crystal; symmetry; system; theory; calculated VBM–CBM gap [eV]; experiment
InGaO3; Cm; +3% uniaxial strain along [001], other dimensions held; PBE0@PBE; 3.27; unstrained InGaO3 (β-Ga2O3 type, C2/m): band gap = 3.3 eV (approximate)
alpha-GeSe; -; -; HSE06; 1.43; band gap = 1.2 eV (optical)
Bi2RuFeO6; R3; +1.6% uniaxial strain along [0001]; PBEsol; 0.00; -
GeSi3O8; C2; -0.8% uniaxial strain along [010]; r²SCAN; 5.56; -
B6As; R-3m; -; HSE06@PBE; 3.39; band gap = 3.37 eV (294 K, photoluminescence)
cubic KBH4; F-43m; -2% uniaxial strain along [110]; GW (G₀W₀@PBE); 9.39; -
InGa2B2P5; I-4m2; +1% biaxial strain in the (001) plane; HSE03; 0.99; -
Cd4Te3Se; P-43m; -; PW91; 0.65; -